Calculations on RbScS2 in R-3m with PBE yield a computed VBM–CBM gap of 1.79 eV.

With r²SCAN+rVV10, we obtain for Rb3MoI3Br3 in R3c a cell volume per atom of 39.3 Å^3/atom.

Calculations on RbLa3O5 in P63mc with r²SCAN yield a density ρ of 5.85 g/cm³, an energy above the lowest-energy combination of other phases of 51 meV/atom and a cohesive energy Ec of 6.22 eV/atom.

With r²SCAN+U+rVV10, we obtain for SrFeScO4 in Pmn21 a largest atomic magnetic moment of 3.64 μ_B, a magnetisation μ0M of 0.00 T and an energy gain of the FM state over the most stable alternative spin configuration of -1.1 meV per magnetic atom.

With r²SCAN, we obtain for NaTl-type KTl a density ρ of 6.13 g/cm³, an energy above the lowest-energy combination of other phases of 37 meV/atom, a cohesive energy Ec of 1.61 eV/atom and a DOS at EF of 0.22 per eV per atom.

With r²SCAN, we obtain for MgSn2F6 in P21/c a cell volume per atom of 18.6 Å^3/atom.

Experiment gives As2S3 (monoclinic, P21/c) a density of 3.43 g/cm³. With vdW-DF-cx, we obtain for arsenic trisulfide in Cm a density ρ of 3.64 g/cm³ and an energy above the lowest-energy combination of other phases of 35 meV/atom.

With r²SCAN+rVV10, we obtain for CsMgAs in P213 a density ρ of 3.95 g/cm³, an energy above the lowest-energy combination of other phases of 189 meV/atom and a cohesive energy Ec of 2.55 eV/atom.

With r²SCAN+rVV10, we obtain for KSrCl3 in Pnma an enthalpy of formation of -2.65 eV/atom.

Calculations on In4GaP5 in I-4 with r²SCAN yield an enthalpy of formation of -0.40 eV/atom.

With r²SCAN, we obtain for OsHg in P4/mmm (no spin) a cell volume per atom of 17.0 Å^3/atom.

With r²SCAN, we obtain for Eu2BrClF2 in P21/m (remark: the magnetic order is undecided) a magnetic moment per atom of 2.33 Bohr magnetons per atom.

When NiFeO(PO4) (Pnma) is measured, the volume is 10.75 Å³/atom (diffraction). Calculations on NiFeO(PO4) in C2/c with PBE+U yield a cell volume per atom of 11.3 Å^3/atom.

With a test of r²SCAN's magnetic order (no splitting calculated), we obtain for NaSrCrH6 in F-43m an average altermagnetic spin splitting (HSE06) of 0.000 eV.

Calculations on CuN2I in Pmn21 with r²SCAN yield a density ρ of 3.51 g/cm³, an energy above the lowest-energy combination of other phases of 19 meV/atom and a cohesive energy Ec of 3.78 eV/atom.

Calculations on AgAuS in P21 with r²SCAN yield a computed VBM–CBM gap of 1.57 eV.